DFT results

With r2SCAN, we obtain for a neutral native scandium interstitial (Sc<sub>i</sub>) in hexagonal ScAl<sub>2</sub>N<sub>3</sub> (P6<sub>3</sub>mc, no. 186) (48-atom simulation cell) a computed widest gap near the Fermi level of 1.769 eV and a computed gap between filled and empty levels of 0.154 eV. With PBEsol, we obtain for monoclinic InAlO<sub>3</sub> (Cm, no. 8) an electron effective mass of 0.26 m_e. With SevenNet-l3i5 (machine-learned potential), we obtain for orthorhombic NbW(010) (Cmme, no. 67) (slab thickness = 6.9 Å) a surface energy of 2.8 J/m2. With PBE, we obtain for the (100) surface of GeSiO4 (Cmmm) (12.3 Å film) an electron affinity of 5.4 eV. Calculations on orthorhombic indium(II) sulfide(010) (slab thickness = 5.3 Å) with MACE-MPA-0+D3(BJ) (machine-learned potential) yield a surface energy of 0.7 J/m2. With r²SCAN+D3(BJ), we obtain for Cu3Au-type Au<sub>3</sub>Li(111) (slab thickness = 6.9 Å) (remark: doubtful) a density of states within about 0.2 eV of the Fermi level of 0.396 states/eV per atom. Calculations on the (010) surface of SnPbSi3CGe4 (Cm) (7.8 Å film) with r2SCAN (remark: doubtful: it includes the strain energy of another functional's geometry) yield a surface energy of 0.7 J/m2. With LDA, we obtain for tetragonal Ba<sub>2</sub>HfSi<sub>2</sub>O<sub>8</sub> (P4bm, no. 100) a lattice constant a of 8.687 Å, a lattice constant c of 5.025 Å, a density of 5.581 g/cm³, a mean distance to the nearest neighbour of 1.819 Å and a mean distance from Hf to its 5 nearest neighbours of 2.006 Å. Calculations on trigonal In<sub>3</sub>PSb<sub>2</sub> (P3m1, no. 156) with PBE yield a lattice constant a of 4.533 Å, a lattice constant c of 11.13 Å, a density of 5.188 g/cm³, a mean distance to the nearest neighbour of 2.724 Å and a shortest distance between two atoms of 2.586 Å. Calculations on Sc2MgZnAl2O8 (Imm2) with PBEsol (remark: doubtful) yield a hole mass (harmonic mean over directions) of 1.049 m_e. With PBEsol, we obtain for rhombohedral NaLiNb<sub>2</sub>O<sub>6</sub> (R3, no. 146) a computed band gap of 3.1 eV. Calculations on a substitutional gold impurity at the ruthenium site (AuRu) (next to 12 Ru) in hexagonal Ru<sub>3</sub>Rh (P-6m2, no. 187) (16.7% Au doping, -0.5% biaxial strain in the (0001) plane) with PBE yield a density of states within about 0.4 eV of the Fermi level of 1.095 states/eV per atom. Calculations on monoclinic PtPdCu<sub>2</sub> (C2/m, no. 12) with PBE yield a transverse speed of sound in a polycrystal of 2.255 km/s and an elastic Debye temperature of 312.8 K. With LDA, we obtain for rhombohedral InSbTe<sub>3</sub> (R3m, no. 160) (remark: doubtful) a density of states within about 0.2 eV of the Fermi level of 0.181 states/eV per atom. Calculations on a substitutional indium impurity at the tin site (InSn) (next to 6 S) in monoclinic TiSn<sub>3</sub>S<sub>7</sub>Se (Cm, no. 8) (site fraction 1/6) with SevenNet-l3i5 (machine-learned potential) yield a substitution energy of 0.2 eV. Calculations on a neutral gallium vacancy (VGa) in tetragonal ordered Ga<sub>0.5</sub>Al<sub>0.5</sub>P (P-4m2, no. 115) (relative to the pure elements, supercell of 32 atoms) with PBEsol yield a formation energy of 4.7 eV. With PBE, we obtain for rhombohedral RuCuAl<sub>4</sub>(11-20) (R-3m, no. 166) (slab thickness = 8.2 Å) (remark: doubtful: it includes the strain energy of another functional's geometry) a surface energy of 1.4 J/m2. Calculations on a (111) film of Ag (about 7 Å thick, with Fe for the outermost Ag) with WC yield a magnetic moment of 2.1 μB/atom. Calculations on a substitutional oxygen impurity at the nitrogen site (ON) (site 2 of 6) in monoclinic ordered In<sub>0.5</sub>Sc<sub>0.5</sub>N (Cm, no. 8) (site fraction 1/18) with MACE-MPA-0 (machine-learned potential) yield a substitution energy of -2.9 eV. With PBEsol, we obtain for orthorhombic YAlGe (Cmcm, no. 63) a volume of 20 Å³/atom. In the lab, it shows a volume of 20.31 Å³/atom (diffraction). With PBEsol+D3(BJ), we obtain for a neutral single vacancy (VAl) (site 2 of 2) in dhcp aluminium (48-atom simulation cell) (remark: doubtful) a density of states within about 0.4 eV of the Fermi level of 0.426 states/eV per atom. With MACE-MPA-0 (machine-learned potential), we obtain for β-NaFeO2-type zinc germanium dinitride(100) (slab thickness = 13.6 Å) a surface energy of 1.5 J/m2. Calculations on monoclinic Na<sub>2</sub>AgIn<sub>3</sub>S<sub>6</sub> (C2/m, no. 12) with PBEsol yield a computed widest gap near the Fermi level of 0.799 eV and a computed gap between filled and empty levels of 0.799 eV. With r2SCAN, we obtain for gallium(III) arsenide(110) (slab thickness = 18.4 Å) a computed band gap of 1.2 eV. Experiment gives bulk GaAs (zincblende, F-43m) a band gap of 1.43 eV.